{"formula": "orthorhombic ZrIr", "sg": "Pmma", "xc": "PBEsol", "mean atomic volume [Å3/atom]": 17, "lab value": "ZrIr (Pm-3m): volume = 18.26 Å³/atom (diffraction)"}
{"formula": "monoclinic Ru2GeSi", "sg": "P21", "case": "biaxially strained by -1.2% in the (010) plane", "xc": "PBEsol", "mean atomic volume [Å3/atom]": 13}
{"formula": "hexagonal YbPt5", "sg": "P6/mmm", "case": "+0.8% [0001] uniaxial strain", "xc": "r2SCAN", "mean atomic volume [Å3/atom]": 18}
{"formula": "YPd2Pb2", "sg": "I4/mmm", "xc": "r2SCAN", "mean atomic volume [Å3/atom]": 24}
{"formula": "trigonal Al3B3Sb4As2", "sg": "P3m1", "xc": "HISS", "mean atomic volume [Å3/atom]": 21}
{"formula": "monoclinic Nb3VAs4Te4", "sg": "C2", "xc": "PBEsol", "mean atomic volume [Å3/atom]": 20}
{"formula": "tetragonal SrAu2Ga2", "sg": "P4/nmm", "xc": "MACE-MPA-0 (machine-learned potential)", "mean atomic volume [Å3/atom]": 22}
{"formula": "boron oxide-I", "xc": "r2SCAN", "mean atomic volume [Å3/atom]": 9, "lab value": "volume = 9.05 Å³/atom (diffraction)"}
{"formula": "rhombohedral Hf2GaN", "sg": "R-3m", "xc": "PBEsol", "mean atomic volume [Å3/atom]": 15}
{"formula": "layered perovskite strontium pyroniobate", "sg": "Cmc21", "case": "biaxially strained by -1.5% in the (001) plane", "xc": "PET-OMAD-S (machine-learned potential)", "mean atomic volume [Å3/atom]": 13, "lab value": "unstrained Sr2Nb2O7 (Cmc21): volume = 13.58 Å³/atom (diffraction)"}
{"formula": "Ag5Pd5Sn2", "sg": "Pmmm", "case": "Pmmm order with 33% unlike pairs", "xc": "MACE-MPA-0 (machine-learned potential)", "mean atomic volume [Å3/atom]": 18}
{"formula": "orthorhombic FeCoPtNi5", "sg": "Pmm2", "xc": "PBEsol", "mean atomic volume [Å3/atom]": 11}
{"formula": "tetragonal tin telluride", "sg": "I41md", "xc": "r2SCAN", "mean atomic volume [Å3/atom]": 33, "lab value": "SnTe (Fm-3m): volume = 31.55 Å³/atom (diffraction)"}
{"formula": "C40 TaSi2", "sg": "P6422", "case": "-1.5% biaxial strain in the (0001) plane", "xc": "CHGNet 0.3.0 (machine-learned potential)", "mean atomic volume [Å3/atom]": 14, "lab value": "unstrained TaSi2 (P6422): volume = 14.47 Å³/atom (diffraction)"}
{"formula": "tetragonal La2In2O4I3Br", "sg": "I4mm", "xc": "rev-vdW-DF2", "mean atomic volume [Å3/atom]": 24}
{"formula": "orthorhombic C2Cl2FNS", "sg": "P212121", "xc": "rVV10", "mean atomic volume [Å3/atom]": 19, "lab value": "volume = 20.56 Å³/atom (193 K, diffraction)"}